tetragonal Cu2InBTe4 in #82
functional: HSE06
theoretical band-gap energy: 1.6 eV

Mg4RhAg3 in P4/mmm
functional: r2SCAN
modulus of rigidity: 41 GPa
E: 105 GPa

tetragonal CuInGeS4 in #82
functional: HSE06
theoretical band-gap energy: 2.4 eV

rhombohedral SbAs7Te8Se4 in #160, spin-restricted
functional: HSE06+D3
theoretical band-gap energy: 0.5 eV

orthorhombic Y2InGaGe in #26, (010)-oriented surface
functional: r2SCAN
γ_surf: 1.2 J m⁻²

monoclinic Sr2Ti3O8 in #12
functional: r2SCAN
hole Fröhlich coupling constant α: 6.13
electronic dielectric constant used for the polaron calculation: 4.35
static dielectric constant ε_0 in the Fröhlich polaron model: 84.0
mean longitudinal optical phonon energy ħω_LO: 67 meV

rhombohedral PdTa11N12 in #155, spin-restricted
functional: r2SCAN
theoretical band-gap energy: 0.0 eV

FeRh3Sb8 in P2/m
functional: r2SCAN
average vacancy-set energy: 2.11 eV

Fe3Al2 in Fdd2
functional: r2SCAN
net magnetization: 1.5 Bohr magnetons per atom

trigonal NiGa2Te4 in #164
functional: r²SCAN+rVV10
exfoliation energy: 16.6 meV/Å^2
exfoliation energy excluding the vdW contribution: 3.23 meV/Å^2

orthorhombic KGd2CuSe4 in #63
functional: r²SCAN+rVV10
heat of formation: -1.7 eV/atom

tetragonal SmZn12 in #139
functional: r2SCAN
modulus of rigidity: 63 GPa
E: 155 GPa

monoclinic CsCuTe3 in #15, (010)-oriented surface
functional: HSE06, as a correction to r²SCAN
HSE06 ionization potential of the most stable surface: 3.97 eV
electron affinity (EA) from the HSE06 hybrid functional: 2.98 eV

chalcopyrite lithium indium sulfide
functional: DD-r²SCANH with spin-orbit coupling
DD-r2SCANH minimum direct gap minus fundamental gap: 0.00 eV

monoclinic Ga2TeSe2 in #9, (110)-oriented surface
functional: r²SCAN+rVV10
remark: may be polar
γ_surf: 0.6 J m⁻²

trigonal BaCu2SiS4 in #152
functional: HSE06
cell volume per atom: 21 Å^3/atom

cubic LiMg3Rh2 in #227, (111)-oriented surface
functional: r2SCAN
work function: 3.1 eV

monoclinic CaHf15Si16 in #8
functional: r2SCAN
density: 9.57 g cm⁻³
formation energy with respect to competing phases: 39 meV per atom
E_coh: 6.18 eV/atom
DOS(E_F): 0.28 per eV per atom

triclinic Sn15CH64 in #1, (1-20)-oriented surface
functional: r²SCAN+rVV10
γ_surf: 0.1 J m⁻²

Dy3Au4Zn2 in Pnma
functional: r²SCAN+rVV10
heat of formation: -0.8 eV/atom

orthorhombic Tb2Rh3Sn5 in #36
functional: r2SCAN
density: 9.62 g cm⁻³
formation energy with respect to competing phases: -17 meV per atom
DOS(E_F): 0.40 per eV per atom

gamma-tungsten oxide (W18O49)
functional: r²SCAN+U+rVV10
remark: the magnetic order is undecided
net magnetization: 0.0 Bohr magnetons per atom

Te in I4/mmm
functional: r²SCAN+D4
cell volume per atom: 35 Å^3/atom
experimental value: Te (P3121): volume 33.99 Å³/atom (diffraction)

half-Heusler LiMgBi
functional: r2SCAN
density: 5.13 g cm⁻³
formation energy with respect to competing phases: -80 meV per atom
E_coh: 2.40 eV/atom